DFT results

Crystal; Symmetry; Theory; Remark; Bulk elastic modulus [GPa]; experimental value
MnFe2Co3; P4/mmm; MACE-MPA-0 (machine-learned potential); -; 203; -
rhombohedral Cd2 S3 Se1 Zn2; #160; PBEsol; -; 65; -
monoclinic Al1 Ga1 N12 Sc8 Y2; #8; PBEsol; doubtful: it relaxed to a cell whose proportions differ from the given one's by over 8%; 206; -
hexagonal Al3 Ga2 Ru1 Sc3; #189; MACE-MPA-0 (machine-learned potential); -; 89; -
tetragonal Hf3 P1; #82; PET-OMat-S (machine-learned potential); -; 136; -
Pt8Cu; I4/mmm; SevenNet-l3i5 (machine-learned potential); -; 216; -
orthorhombic Al1 Fe1 Mg1 O4; #74; PBEsol; not the ground state; 185; -
tetragonal Co4 Fe5 Pd1; #83; PBEsol; -; 204; -
monoclinic S7 Se1 Zr4; #8; PET-OMat-S+D3(BJ) (machine-learned potential); -; 42; -
orthorhombic Ga2 Pt1 Zr1; #62; PBEsol; -; 149; -
Zr3S2Se4; C2/m; rVV10; -; 36; -
rhombohedral In1 Sc1 Te2; #166; PBEsol; -; 38; -
orthorhombic O1 Zn1 Zr3; #63; PBEsol; -; 145; -
triclinic H4 K3 Na1 S4; #1; PET-OMAD-S (machine-learned potential); -; 9; -
orthorhombic Co6 Ni6 Pd3 Pt1; #42; EAM (force field); -; 178; -
trigonal Cd3 Hg1 S2 Te2; #156; PBEsol; -; 48; -
orthorhombic La2 P1 Te1; #59; PBEsol; -; 69; -
HgZnSeTe; P3m1; Stillinger-Weber (force field); -; 53; -
orthorhombic molybdenum monoboride (MoB); #62; PBEsol; -; 327; MoB (I41/amd): bulk modulus 311 GPa (powder, angle-dispersive X-ray diffraction in a diamond anvil cell)
orthorhombic Ag1 Hg2 Pd4; #71; r2SCAN; -; 138; -
tetragonal Ag1 As1 In2 Te2; #119; r2SCAN; -; 46; -
CoCuPt2NiAl5; Amm2; r2SCAN; -; 172; -
Zr2Al; Cmcm; MACE-MPA-0 (machine-learned potential); -; 106; -
tetragonal Ag2 Ga1 Si1 Sr1; #107; r2SCAN; -; 70; -